DFT results

Formula & Space group & System & experimental value & Theory & Calculated lowest direct bandgap [eV] \\
\hline
MgCu2SiS4 & Pmn21 & +1% biaxial strain in the (001) plane & unstrained MgCu2SiS4 (Pmn21): band gap 3.2 eV (powder, UV/Vis/NIR diffuse reflectance) & LDA & 1.616 \\